DFT results

formula, space group, case, functional, remark, result, expt.
Sn4SiGe3, R3m, -0.75% uniaxial strain along [0001], DFT-PBEsol, -, atomic volume 28.1 Å3/atom, -
Hf4InC2Sb, P-6m2, at 5 GPa, DFT-r2SCAN, "doubtful: the average over energy may be far from the value at the Fermi level itself, and can even change the other way", DOS within ~0.2 eV of EF 0.315 states/eV per atom, -
W3S2, I4/mmm, -, GFN1-xTB (tight binding), -, atomic volume 16.5 Å3/atom, -
CI2Se4, Pna21, at 4 GPa, HSE06+D3, -, theoretical Eg 1.99 eV, -
LaCoZn6, P4/mmm, -, r2SCAN+SOC, not the ground state; doubtful, net spin moment 0.21 Bohr magnetons per atom, -
La4RhAg3, Pmm2, -1.5% (100) biaxial strain, PET-OMat-S (machine-learned potential), -, ΔE vs. the undeformed cell 2.036 meV per atom; average in-plane stress (tensile positive) -0.788 GPa, -
Ag2Sn2SiGeSe8, C2, -2% (010) biaxial strain, DFT-r2SCAN, -, atomic volume 29.1 Å3/atom, -
Ta4SnC2Se, P-6m2, -, MS2, doubtful: it includes the strain energy of another functional's geometry, formation energy -0.46 eV atom⁻¹, -
Rb2AsGeH, P21/m, -, r2SCAN+rVV10, -, cell parameter a 6.640 angstrom; b lattice parameter 3.984 angstrom; length of lattice vector c 10.71 angstrom; calculated density 3.811 g/cm3; average nearest-neighbor distance ⟨dNN⟩ 2.281 angstrom; β (conventional cell) 100.8 deg, -
PdIn3, Pmmn, -, DFT-r2SCAN, -, formation energy -0.25 eV atom⁻¹, -
Ta5W4Ni, P4/mmm, -, DFT-PBEsol, -, formation energy -0.09 eV atom⁻¹, -
Ga3Al3As2Sb4, P3m1, -, DFT-PBEsol, -, formation energy -0.14 eV atom⁻¹, -
CuAg2VS3Se, Cm, -, DFT-PBEsol, -, theoretical lowest direct bandgap 0.964 eV, -
cotunnite-type CaF2, -, -, DFT-r2SCAN, -, atomic volume 12.3 Å3/atom, CaF2 (Fm-3m): volume 13.58 Å³/atom (diffraction)
Zr3Nb3Ir2, Pmm2, shear strain of +3.38% between the [100] and [001] directions, DFT-HSE06, -, DOS within ~0.2 eV of EF 0.608 states/eV per atom; ΔE vs. the undeformed cell 2.317 meV per atom; shearing stress (τ) 1.284 GPa, -
C8H8O2Te2, P-1, +1% (001) biaxial strain, HSE06+D3, -, longest Te–X distance (X = first-shell neighbor) 2.123 angstrom, -
TiPd2Cu4, C2/m, -, DFT-PBEsol, -, DOS within ~0.2 eV of EF 0.417 states/eV per atom, -
VCo5Ga6, Immm, +1% (010) biaxial strain, SevenNet-l3i5 (machine-learned potential), -, ΔE vs. the undeformed cell 0.680 meV per atom; average in-plane stress (tensile positive) 0.925 GPa, -
epsilon-MoO3, -, -0.5% (001) biaxial strain, M06, -, theoretical Eg 4.03 eV, "unstrained MoO3 (orthorhombic alpha-MoO3, Pnma): band gap 3.2 eV"
V2Si, I4/mcm, -, DFT-r2SCAN, -, cell parameter a 5.716 angstrom; length of lattice vector c 4.819 angstrom; calculated density 5.482 g/cm3; average nearest-neighbor distance ⟨dNN⟩ 2.452 angstrom, V2Si (phase not stated): density 5.48 g/cm³ (288 to 298 K)
Ca3SiO, Pnma, +1% (010) biaxial strain, DFT-r2SCAN, -, ΔE vs. the undeformed cell 1.746 meV per atom; average in-plane stress (tensile positive) 1.452 GPa, -
C6H4ClNO, P21, -, rVV10, -, atomic volume 11.4 Å3/atom, -
Ga3BN3P, Cm, pressurized to 9 GPa, BEEF-vdW, -, DOS within ~0.2 eV of EF 0.031 states/eV per atom, -
CdTiN2, P3m1, at the lattice parameters of ZnTiN2, rVV10, doubtful, electron effective mass 0.94 m₀, -
SrCd2H6, C2/m, -, DFT-r2SCAN, -, harmonic mean of the directional hole effective masses 0.450 m₀, -
HoGa2, Fd-3m, -, DFT-r2SCAN, "doubtful: the cells may be in different spin or electronic states, so their differences needn't come from the stated change", DOS within ~0.2 eV of EF 2.414 states/eV per atom; spin polarization near EF -77.84 %; highest spin magnetic moment among all atomic sites 3.508 μ_B, "HoGa2 (P6/mmm): ordered moment 9.5 μB (for Ho, 4.2 K)"
ZrHf3Se8, R-3m, -, rev-vdW-DF2, doubtful: the gap is so narrow that the bands may be inverted, electron effective mass 0.36 m₀, -
HfIrPd, Cmcm, -, DFT-HSE06, -, DOS within ~0.2 eV of EF 0.406 states/eV per atom, -
WMoCo3Al3, Pmm2, -, DFT-r2SCAN, -, calculated density 8.368 g/cm3; average nearest-neighbor distance ⟨dNN⟩ 2.487 angstrom; cell parameter a 2.879 angstrom; b lattice parameter 4.342 angstrom; length of lattice vector c 8.534 angstrom; mean distance between the tungsten site and the 14 closest atoms 2.757 angstrom, -
Cs2TlRhCl6, Fm-3m, -, rSCAN, -, electron effective mass 0.47 m₀, -
Ba2LaTaO6, R-3, +0.75% [1-100] uniaxial strain, evGW0@r2SCAN, -, theoretical lowest direct bandgap 5.513 eV, -
TaMnIr2, Pmmm, at 4 GPa, MGGAC, not the ground state, net spin moment 0.00 Bohr magnetons per atom, -